Calculated properties

r2SCAN+rVV10 predicts that SO3 (space group P21/c) (remark: doubtful: two programs disagree under rev-vdW-DF2) has a lattice constant a of 6.014 Å and a lattice constant c of 8.730 Å. Experiment gives it a = 6.2, b = 4.06, c = 9.31 Å (X-ray diffraction, on the paper's own axes).